DFT results

Calculations on cubic Au1 Be2 in No. 227 with DFT-r2SCAN yield a volume of 11 Å³ per atom.
With optB86b-vdW, we obtain for Ba2N in R-3m a volume of 34 Å³ per atom. Experimentally, it has a volume of 35.03 Å³/atom (293 K, diffraction).
Calculations on Li2NiHfO4 in P2/m with r2SCAN+U yield a volume of 10 Å³ per atom.
With rev-vdW-DF2, we obtain for trigonal Hg1 P1 Sb1 in No. 156 a volume of 25 Å³ per atom.